Calculated properties

When SnGe2Se3 (space group P-3m1) is calculated with PET-MAD-S 1.6 (machine-learned potential), the volume is 24 Å3/atom.

When trigonal CaAgGaSb₂ (space group P3m1, #156) is calculated with PBE+SOC, the computed Eg is 0.0 eV.

We ran PBE on rhombohedral GeSe (space group R3m) and found that its bulk modulus is 36 GPa. As measured, GeSe (Pnma) has a bulk modulus of 37.9 GPa.

When monoclinic In₄Ga₂P₃Sb₂As (space group Cm, #8) is calculated with vdW-DF-cx, the volume is 28 Å3/atom.

We ran MACE-MPA-0 (machine-learned potential) on hexagonal Zr₃Co₃Ge₂Si (space group P-6, #174) and found that its modulus of rigidity (Hill average) is 80.40 GPa, its Hill Young's modulus EH is 208.0 GPa, its C11 is 242.3 GPa, its C12 is 112.0 GPa, its C13 is 139.2 GPa and its C33 is 250.7 GPa.

When wurtzite aluminum antimonide (+2.4% biaxial strain parallel to (0001)) is calculated with r2SCAN, the strain energy per atom is 13.04 meV atom⁻¹ and the average in-plane normal stress (+ tensile, − compressive) is 2.841 GPa.

When orthorhombic Ba₅Ti₄CrO₁₅ (space group Cmmm, #65) is calculated with PBE+U, the enthalpy of formation is -3.3 eV atom⁻¹.

We ran PBEsol on rhombohedral In₂Al₃P₂As₃ (space group R3m, #160) (under an applied pressure of 2 GPa) and found that its lowest zone-centre optic mode frequency (negative when imaginary) is 37.53 1/cm.